Simulation summary

Q: What does HSE give for SrAg4In in F-43m (lattice fixed to that of SrPt4In)?
A: The calculated band gap is 0.00 eV.

Q: What does optB88-vdW give for Na3Cu2AuC6 in C2/m?
A: The m_e* is 0.32 m0.

Q: What does GGA-PBEsol give for MgMo2Rh3 in P4/mmm?
A: The electronic DOS in a window of about ±0.2 eV centered on the Fermi energy is 0.644 states/eV per atom, the VRH shear modulus G is 112.7 GPa, the VRH-averaged elastic modulus E is 286.4 GPa, the C11 is 428.9 GPa, the C12 is 85.79 GPa and the C13 is 147.8 GPa.

Task: estimate the HSE result for Sc2GeSe in R-3m.
Answer: electronic DOS in a window of about ±0.2 eV centered on the Fermi energy 0.125 states/eV per atom

Q: What does r²SCAN give for InAl3P3As in Amm2?
A: The largest normal-mode wavenumber at the simulation cell's Brillouin-zone center is 430.1 cm-1.

Q: What does BLYP give for Ti4N in Pm-3m?
A: The electronic DOS in a window of about ±0.4 eV centered on the Fermi energy is 1.069 states/eV per atom.

Q: What does GGA-PBEsol give for InGa2PAs2 in Cm?
A: The aggregate shear-wave velocity V_S is 2.749 km/s, the Debye temperature derived from elastic moduli is 317.7 K and the hole effective mass (harmonic mean over directions) is 0.068 m0.

Q: What does r2SCAN+D3(BJ) give for ordered Hf3Te0.5Se1.5 in Amm2 ((001) biaxial strain, ε = +1.5%)?
A: The electronic DOS in a window of about ±0.2 eV centered on the Fermi energy is 0.338 states/eV per atom, the strain energy is 7.864 meV/atom and the mean in-plane stress σ_∥ (positive = tensile) is 3.660 GPa.

Task: estimate the WC result for Sr2NiCuP2 in P-6m2.
Answer: calculated band gap 0.00 eV

Q: What does SOGGA11 give for BaSrIr2Ge6 in Amm2?
A: The mean atomic volume is 21.3 Å3/atom.

Task: estimate the r2SCAN-L result for MoNb2CN2 in I4/mmm.
Answer: mean atomic volume 10.8 Å3/atom

Task: estimate the DFT-LDA result for Sr4IrAu in P4/mmm.
Answer: mean atomic volume 31.2 Å3/atom

Task: estimate the SevenNet-l3i5 (machine-learned potential) result for beryllium difluoride in I-42d.
Answer: mean atomic volume 13.6 Å3/atom
Experimentally, BeF2 (P6222) has a volume of 12.43 Å³/atom (diffraction).

Task: estimate the r2SCAN-L result for CdPbSn2Te4 in P2/m (remark: doubtful: it includes the strain energy of another functional's geometry).
Answer: heat of formation -0.35 eV/atom

Q: What does r²SCAN give for ScGa2AlN4 in Amm2?
A: The hole effective mass (harmonic mean over directions) is 1.635 m0.

Task: estimate the PET-OMAD-S (machine-learned potential) result for LaAg2Al2 in I4/mmm (remark: doubtful: it relaxed to a cell whose proportions differ from the given one's by over 8%).
Answer: lowest q = 0 optical phonon frequency ν_opt (minus sign if imaginary) 84.06 cm-1

Q: What does PET-MAD-S 1.6 (machine-learned potential) give for zirconium orthogermanate in I41/amd (+1% equibiaxial strain in (001), other strain components zero)?
A: The strain energy is 3.128 meV/atom and the mean in-plane stress σ_∥ (positive = tensile) is 4.135 GPa.

Task: estimate the r2SCAN+SOC result for HfZn3 in P4/mmm.
Answer: mean atomic volume 15.8 Å3/atom

Task: estimate the r²SCAN result for CaCu2P2 in I4/mmm.
Answer: lowest q = 0 optical phonon frequency ν_opt (minus sign if imaginary) -65.34 cm-1

Task: estimate the PET-OMAD-S (machine-learned potential) result for MgCu2Ga in Fm-3m.
Answer: lowest q = 0 optical phonon frequency ν_opt (minus sign if imaginary) 99.12 cm-1

Task: estimate the r²SCAN result for HfRu2B2 in I4/mmm (12 GPa).
Answer: electronic DOS in a window of about ±0.2 eV centered on the Fermi energy 0.547 states/eV per atom

Task: estimate the MACE-MPA-0 (machine-learned potential) result for YZrIr2Al in I-4m2.
Answer: VRH shear modulus G 25.19 GPa, VRH-averaged elastic modulus E 71.01 GPa, C11 141.0 GPa, C12 118.0 GPa, C13 116.6 GPa and C33 217.8 GPa

Q: What does HSE give for germanium(II) telluride in P3m1 (remark: doubtful)?
A: The calculated band gap is 0.31 eV.
In the lab, GeTe (R3m) shows an optical gap of 0.8 eV (crystalline, approximate absorption edge, probably Burstein-shifted above the true gap).

Q: What does GGA-PBEsol give for LaHS2 in P21/m (-2% uniaxial strain along [100]) (remark: without LO-TO splitting)?
A: The highest optical phonon frequency at Γ is 2557 cm-1.

Task: estimate the PET-OMat-S (machine-learned potential) result for BaAuInGe2 in I-4m2.
Answer: lowest q = 0 optical phonon frequency ν_opt (minus sign if imaginary) -29.96 cm-1

Q: What does r²SCAN give for magnesium telluride in R3m?
A: The crystal density is 3.739 g/cm³, the mean nearest-neighbour distance is 2.797 Å, the length of lattice vector a is 4.572 Å, the cell length c is 33.54 Å and the average distance from the Te site to its 4 nearest neighbors is 2.798 Å.
In experiments on MgTe (wurtzite, P63mc), the density is 3.85 g/cm³.

Task: estimate the r²SCAN result for K2TaNbO6 in Imm2.
Answer: mean atomic volume 12.8 Å3/atom

Task: estimate the HSE result for ordered MoGe0.5Si1.5 in P4/mmm.
Answer: electronic DOS in a window of about ±0.4 eV centered on the Fermi energy 0.064 states/eV per atom

Q: What does GGA-PBEsol give for In2AlGaSe4 in P1 ((001) biaxial strain, ε = +0.8%) (remark: doubtful)?
A: The mean electronic dielectric constant ε_∞ is 11.71 and the orientationally averaged refractive index in the long-wavelength limit is 3.422.

Task: estimate the PET-OMat-S (machine-learned potential) result for ZnSc4As4S in R3m.
Answer: heat of formation -0.83 eV/atom

Q: What does r²SCAN give for dicobalt silicide in P-62m?
A: The mean atomic volume is 11.1 Å3/atom.
In the lab, Co2Si (Pnma) shows a volume of 10.89 Å³/atom (diffraction).

Task: estimate the r²SCAN result for Zr3Ti3CuSe2 in P-62m.
Answer: electrical resistivity at 300 K 48.1 μΩ-cm